Compound  Space group  System  Theory  Result  experiment
rock-salt TiN  -  +0.5% (110) biaxial strain  GGA-PBEsol  volume 9.4 Å³/atom  unstrained TiN (Fm-3m): volume 9.51 Å³/atom (diffraction)
half-Heusler ScAuSn  F-43m  -  HSE  theoretical band gap 0.32 eV  -
Al1 As1 In1 P1  No. 156  -0.75% (0001) biaxial strain  GGA-PBEsol  transverse speed of sound in a polycrystal 2.819 km/s; elastic Debye temperature 325.8 K  -
scheelite-type BaMoO4  No. 88  -  PET-OMAD-S (machine-learned potential)  bulk modulus 60 GPa  bulk modulus 56 GPa (scheelite, high-pressure synchrotron powder X-ray diffraction)
N2 Si1 Zn1  No. 166  +0.8% (0001) biaxial strain  PBEsol on HSE06 bands+SOC  electron mobility at 300 K (mean over directions) 143.6 cm²/(V s); electron mobility at 300 K (in the strained plane, on average) 141.4 cm²/(V s); electron mobility at 300 K (normal to the strained plane) 148.1 cm²/(V s)  -
Al4 Cu1 Rh1  No. 97  -  SevenNet-l3i5 (machine-learned potential)  bulk modulus 120 GPa  -
Ga1 Ti2  No. 194  -4.5% (0001) biaxial strain  GGA-PBEsol  volume 14.6 Å³/atom  unstrained Ga1 Ti2 (P63/mmc): volume 16.15 Å³/atom (diffraction)
CsRb3Br4  Pm-3m  -  GGA-PBE  transverse speed of sound in a polycrystal 1.352 km/s; elastic Debye temperature 125.8 K  -
rosiaite-type SrSb2O6  -  -  GGA-PBEsol  elastic constant C33 102.8 GPa; elastic constant C44 40.85 GPa; Poisson's ratio (Hill average) 0.291; longitudinal speed of sound in a polycrystal 5.471 km/s; transverse speed of sound in a polycrystal 2.970 km/s; elastic Debye temperature 404.0 K  -
rock-salt SrSe  No. 225  +3% equibiaxial strain in (001), other strain components zero  GGA-PBEsol  mean distance to the nearest neighbour 3.102 Å; shortest distance from Sr to its first shell of neighbours 3.102 Å; longest distance from Sr to its first shell of neighbours 3.195 Å  -
wurtzite BN  -  under 3 GPa pressure  GGA-PBEsol  change in volume -0.761 %  -
antiperovskite MgCNi3  -  under 3 GPa pressure  PET-OMAD-S (machine-learned potential)  volume 10.6 Å³/atom  -